Task: estimate the r2SCAN result for Fe6Ge2N [I4/mmm].
Answer: V/N 12 Å^3/atom

Q: What does r2SCAN give for Cu2TiTeS2 [P-3m1]?
A: The V/N is 19 Å^3/atom.

Task: estimate the HSE06 result for CdGaAlSnAs4 [I-4].
Answer: V/N 25 Å^3/atom

Q: What does r2SCAN+rVV10 give for K4O(SO4) [P21/m]?
A: The V/N is 19 Å^3/atom.

Task: estimate the HSE06+D3 result for Sn3WTe5 [Pc].
Answer: V/N 28 Å^3/atom

Q: What does r2SCAN+rVV10 give for CsCrSe [P4/nmm]?
A: The V/N is 28 Å^3/atom.

Task: estimate the PBEsol result for NiTe [P4/nmm].
Answer: V/N 20 Å^3/atom
In experiments on NiTe (P63/mmc), the volume is 18.45 Å³/atom (diffraction).

Q: What does r2SCAN+rVV10 give for Zr5ZnSb2 [Pnma]?
A: The V/N is 22 Å^3/atom.

Q: What does r2SCAN give for Gd8RhTa7O30(O2) [C2]?
A: The V/N is 13 Å^3/atom.

Q: What does r2SCAN give for AlO(OH) [C2/m]?
A: The V/N is 8 Å^3/atom.
Measurements on AlO(OH) (Pnma) find a volume of 7.37 Å³/atom (diffraction).

Task: estimate the rev-vdW-DF2 result for TiBr2 [R3m].
Answer: V/N 23 Å^3/atom

Task: estimate the r2SCAN result for Nd2Ge3O9 [P-1].
Answer: V/N 12 Å^3/atom